Task: estimate the SCAN+rVV10 result for BaCaCdAsBi (010) [Cmc2₁, orthorhombic] (slab thickness = 9.3 Å).
Answer: E_vac − E_CBM 2.24 eV

Task: estimate the LDA result for the (100) surface of SrMg4Ga2 [Cmmm] (11.3 Å film) (remark: doubtful: it includes the strain energy of another functional's geometry).
Answer: surface formation energy 0.95 J/m2

Q: What does PBEsol give for a neutral Ti antisite on the Ge site (Ti_{Ge}) (site 2 of 2) in ordered Hf₀.₅Ti₀.₅GeO₄ [Cm, monoclinic] (36-site supercell)?
A: The calculated width of the largest electronic gap close to E_F is 2.847 eV and the calculated electronic gap between occupied and empty levels is 2.847 eV.

Task: estimate the r2SCAN result for a neutral Mg vacancy defect (Vac_{Mg}) (site 2 of 2) in Mg₂Cd₃HgTe₆ (magnesium cadmium mercury telluride) [P3m1, trigonal] (36-site supercell).
Answer: average outward movement of the atoms coordinating the defect site -0.169 Å and max. displacement of host atoms 0.251 Å

Task: estimate the PET-OMat-S (machine-learned potential) result for Ti4ZnN3 [P63/mmc].
Answer: formation energy from the elements -1.43 eV per atom

Q: What does r2SCAN give for a Gd-on-Ti substitution (Gd_{Ti}) (site 2 of 2) in Ni3Ti-type TiPd₃ (1-in-12 replacement)?
A: The substitution energy E_sub is -0.71 eV.

Q: What does r2SCAN give for a Fe-on-Sn substitution (Fe_{Sn}) in stannite Ag₂ZnSnS₄ (1-in-4 replacement)?
A: The net spin magnetic moment per cell is 4.001 Bohr magnetons and the highest spin moment of any atom is 3.588 Bohr magnetons.

Task: estimate the PBEsol result for a Zn-on-Al substitution (Zn_{Al}) (site 2 of 7) in Hf-Al compound Hf₅Al₁₁ [P4mm, tetragonal] (1-in-22 replacement).
Answer: mean density of states in a window of roughly ±0.4 eV centred on E_F 0.368 states/eV per atom

Q: What does r2SCAN give for the (100) facet of Mg-Pt-In compound MgPt₂In [I4/mmm, tetragonal] (slab thickness = 10.4 Å)?
A: The mean nearest-neighbour distance is 2.735 Å, the film thickness (nucleus to nucleus) is 9.154 Å and the minimum nearest-neighbour distance is 2.595 Å.

Task: estimate the HSEsol+SOC result for LaBrI₂ [P2₁/m, monoclinic].
Answer: calculated min. direct gap 3.104 eV and reciprocal of the direction-averaged inverse hole effective mass 0.630 m_e

Task: estimate the r²SCAN0 result for K substituting for Ca in Ca2Nb2O7 [Fd-3m] (1 in 8).
Answer: calculated width of the largest electronic gap close to E_F 1.944 eV, calculated electronic gap between occupied and empty levels 1.098 eV, net spin magnetic moment per cell 1 Bohr magnetons and highest spin moment of any atom 0.485 Bohr magnetons
Measurements on undoped Ca2Nb2O7 (phase not stated) find a band gap of 4.3 eV (powder).

Q: What does r2SCAN give for the (101) surface of ThCuPO [P4/nmm] (10.5 Å film)?
A: The surface formation energy is 1.42 J/m2.

Task: estimate the HSE12 result for AgMnSe₂ (silver manganese selenide) [P3̄m1, trigonal].
Answer: calculated VBM–CBM gap 0.00 eV

Task: estimate the r2SCAN result for the Nb-V-W compound NbVW₂ [F4̄3m, cubic].
Answer: mean density of states in a window of roughly ±0.4 eV centred on E_F 0.856 states/eV per atom

Task: estimate the HSE06 result for a neutral O vacancy defect (Vac_{O}) (2-fold site) in LiAlSi₂O₆ [C222, orthorhombic] (40-site supercell).
Answer: calculated width of the largest electronic gap close to E_F 6.130 eV and calculated electronic gap between occupied and empty levels 6.130 eV

Q: What does PBEsol give for BeZn₃Se₄ (beryllium zinc selenide) [P4̄3m, cubic]?
A: The bulk modulus K is 68 GPa.

Q: What does PET-OMat-S (machine-learned potential) give for TaRu3Co2Al4 [Amm2]?
A: The formation energy from the elements is -0.61 eV per atom.

Task: estimate the HISS result for Sr₂RuH₆ (strontium ruthenium hydride) [Fm3̄m, cubic].
Answer: calculated min. direct gap 4.390 eV

Task: estimate the HSE06 result for the W-Ni compound W₄Ni₉ [R3̄m, rhombohedral] (remark: doubtful: it includes the strain energy of another functional's geometry).
Answer: formation energy from the elements 0.18 eV per atom

Task: estimate the vdW-DF3-opt1 result for RuB2 [Pmmn].
Answer: cell volume per atom 9.0 Å^3/atom
In experiments on it, the volume is 8.97 Å³/atom (diffraction).

Q: What does HSE06 give for the Co-Al compound Co₂Al₅ [P6₃/mmc, hexagonal] (remark: doubtful: it includes the strain energy of another functional's geometry)?
A: The formation energy from the elements is -0.35 eV per atom.
As measured, it has a formation enthalpy of -70 kcal/mol (hexagonal).

Q: What does HSE06 give for the (100) surface of Rb2RuCl5Br [I4mm] (7.0 Å film)?
A: The net magnetic moment μ is 0.22 Bohr magnetons per atom.

Task: estimate the rMS-RPBEl result for Sc₆As₂PSb₂Bi [C2/m, monoclinic].
Answer: mean density of states in a window of roughly ±0.4 eV centred on E_F 0.221 states/eV per atom

Task: estimate the DD-r²SCANH result for a Mo-on-Zn substitution (Mo_{Zn}) in LiNbO3-type ZnTiO₃ [R3c, rhombohedral] (1-in-8 replacement) (remark: doubtful: differences from other cells or methods may come from unequal k-meshes, smearings or other settings).
Answer: highest spin moment of any atom 1.718 Bohr magnetons

Task: estimate the PBEsol result for the (110) surface of Zr2Ti2CrN5 [I4mm] (4.4 Å film) (remark: not the ground state).
Answer: net magnetic moment μ 0.19 Bohr magnetons per atom

Q: What does r²SCAN+rVV10 give for a Cd-on-Tl substitution (Cd_{Tl}) in TlHgAsS₃ [Cmce, orthorhombic] (x_Cd = 25%) (remark: doubtful)?
A: The net spin magnetic moment per cell is 0.111 Bohr magnetons and the highest spin moment of any atom is 0.037 Bohr magnetons.

Q: What does PBEsol give for the Pt-Zr-Sn compound Pt₈ZrSn₇ [Pmm2, orthorhombic] (pair in the middle configuration)?
A: The mean density of states in a window of roughly ±0.4 eV centred on E_F is 0.376 states/eV per atom and the defect–defect interaction energy (negative if attractive) is -0.007 eV.

Q: What does r²SCAN+rVV10 give for a neutral Nb vacancy defect (Vac_{Nb}) in PdNb₂S₆ (palladium niobium sulfide) [C2/m, monoclinic] (27-site supercell)?
A: The mean density of states in a window of roughly ±0.4 eV centred on E_F is 0.222 states/eV per atom.

Q: What does LDA give for ordered Sr₀.₅Ca₂.₅Sn₅ [Amm2, orthorhombic] (remark: doubtful: it includes the strain energy of another functional's geometry)?
A: The enthalpy of mixing ΔH_mix from the Cmcm end members Sr₃Sn₅ and Ca₃Sn₅ is 11.79 meV per atom.

Task: estimate the PET-MAD-S 1.6 (machine-learned potential) result for a neutral Pd vacancy defect (Vac_{Pd}) in PdSbF₆ [Fm3̄m, cubic] (32-atom host supercell, chemical potentials taken from the elemental phases).
Answer: energy of formation -0.56 eV

Task: estimate the r2SCAN result for Ta2VFe [Fm-3m].
Answer: mean density of states in a window of roughly ±0.2 eV centred on E_F 0.923 states/eV per atom and mean Fermi velocity ⟨v_F⟩ 2.881 10⁵ m/s

Task: estimate the r²SCAN+D3(BJ) result for Mg₆S₅Se (010) [C2/m, monoclinic] (slab thickness = 5.5 Å).
Answer: E_vac − E_VBM 4.81 eV